{"formula": "layered hexagonal (held flat) ZnO with Mg on 16.7% of the cation sites", "case": "clamped to the wurtzite phase's (0001) plane at +3% biaxial strain, one quasi-random Zn40Mg8O48 cell", "xc": "r²SCAN", "remark": "not checked against measurements", "lattice parameter a [Å]": 3.338, "c-axis lattice constant [Å]": 4.583}
{"formula": "tetragonal YC2", "sg": "I4/mmm", "xc": "PBEsol", "lattice parameter a [Å]": 3.624, "c lattice constant [Å]": 6.150, "experiment": "a = 3.664, c = 6.169 Å (CaC2 type, 297 K, neutron diffraction)"}
{"formula": "Al-doped rutile TiO2 with 2 Al replacing Ti and 1 O vacancy per 16 formula units", "case": "pseudomorphic (110) film on IrO2, lowest-energy arrangement identified, monoclinic Cm, parent rutile axes, a ≤ b", "xc": "PBEsol", "remark": "not checked against measurements; the rutile cell can't hold a distortion that may lower it; for one orientation of the dopants", "lattice parameter a [Å]": 4.471, "b [Å]": 4.471, "c lattice parameter [Å]": 3.155, "volume per formula unit [Å3]": 31.52, "maximum deviation from 90° of the angles between lattice vectors [°]": 1.1}
{"formula": "NiAl", "sg": "Pm-3m", "case": "under a constant hydrostatic pressure of 4 GPa", "xc": "RPBE", "lattice parameter a [Å]": 2.891, "experiment": "NiAl (CsCl type, Pm-3m) at ambient pressure: a = 2.865 Å"}
{"formula": "AlN, layered hexagonal, buckling suppressed by constraint, cation-site dopants Mg (4.17%) and Ta (2.08%)", "case": "zero external stress, random alloy modelled by one Al45Mg2TaN48 SQS", "xc": "r2SCAN+rVV10", "remark": "not checked against measurements", "lattice parameter a [Å]": 3.307, "c-axis lattice constant [Å]": 4.154}
{"formula": "Pca2₁ ZrO2 with 6.25% Bi on cation sites, compensated by vacancies on 1.56% of O sites", "case": "zero external stress, random alloy modelled by one Zr30Bi2O63 SQS", "xc": "PBEsol", "remark": "not checked against measurements", "lattice parameter a [Å]": 5.289, "lattice parameter b [Å]": 5.067, "c-axis lattice constant [Å]": 5.104}
{"formula": "Ruddlesden-Popper Ba3Zr2O7", "case": "(001) film at -2% biaxial strain, space group Ccce, the ideal Ruddlesden-Popper cell's axes a ≤ b", "xc": "LDA", "remark": "not checked against measurements", "lattice parameter a [Å]": 4.066, "b [Å]": 4.066, "c lattice parameter [Å]": 21.897, "volume per formula unit [Å3]": 181.03, "mean angle subtended at a shared anion by adjacent octahedral cations [°]": 168.3}
{"formula": "layered hexagonal (held flat) AlN with Gd on 16.7% of the cation sites", "case": "clamped to the wurtzite phase's (0001) plane at +2% biaxial strain, one quasi-random Al40Gd8N48 cell", "xc": "PBEsol", "remark": "not checked against measurements", "lattice parameter a [Å]": 3.299, "c-axis lattice constant [Å]": 4.581}
{"formula": "rutile-phase TiO2 with 3 gallium substituted for titanium and 1 interstitial gallium for every 12 formula units", "case": "lowest-energy config. found, stress = 0, SG P1, ideal rutile axes, a ≤ b", "xc": "PBEsol", "remark": "not checked against measurements; the rutile cell can't hold a distortion that may lower it", "lattice parameter a [Å]": 4.609, "b [Å]": 4.721, "c lattice parameter [Å]": 2.937, "volume per formula unit [Å3]": 31.95, "maximum deviation from 90° of the angles between lattice vectors [°]": 0.1}
{"formula": "cubic (B1) Al0.67Sc0.33N with 2.08% cation-site Ca and 2.08% anion-site O substitution", "case": "zero external stress, random alloy modelled by one Al31Sc16CaN47O SQS", "xc": "r²SCAN", "remark": "not checked against measurements", "lattice parameter a [Å]": 4.238}
{"formula": "polar orthorhombic (Pca21) ZrO2 with Ce on 6.25% of the cation sites", "case": "(111) film at +1% biaxial strain, one quasi-random Zr30Ce2O64 cell", "xc": "r2SCAN+rVV10", "remark": "not checked against measurements", "lattice parameter a [Å]": 5.310, "lattice parameter b [Å]": 5.111, "c-axis lattice constant [Å]": 5.129}
{"formula": "molybdenum disilicide", "sg": "#139", "xc": "r²SCAN", "lattice parameter a [Å]": 3.202, "c lattice constant [Å]": 7.819, "experiment": "a = 3.205, c = 7.845 Å (C11b)"}
{"formula": "CrB-type VB", "sg": "Cmcm", "case": "axes c < a < b", "xc": "r²SCAN", "lattice parameter a [Å]": 3.030, "b [Å]": 8.003, "c lattice constant [Å]": 2.957, "experiment": "a = 3.1, b = 8.17, c = 2.98 Å (diffraction, on the paper's own axes)"}
{"formula": "wurtzite AlN with Zn on 16.7% of the cation sites and Ti on 16.7% of the cation sites", "case": "(0001) film at -3% biaxial strain, one quasi-random Al32Zn8Ti8N48 cell", "xc": "r²SCAN", "remark": "not checked against measurements", "lattice parameter a [Å]": 3.073, "c-axis lattice constant [Å]": 5.152}
{"formula": "Rh3Se8", "sg": "#148", "xc": "r²SCAN", "hexagonal lattice constant a [Å]": 8.567, "cell dimension c referred to hexagonal axes [Å]": 10.302}
{"formula": "zinc blende AlN with Mg on 4.17% of the cation sites and V on 2.08% of the cation sites", "case": "stress-free, one quasi-random Al45Mg2VN48 cell", "xc": "PBEsol", "remark": "not checked against measurements", "lattice parameter a [Å]": 4.392}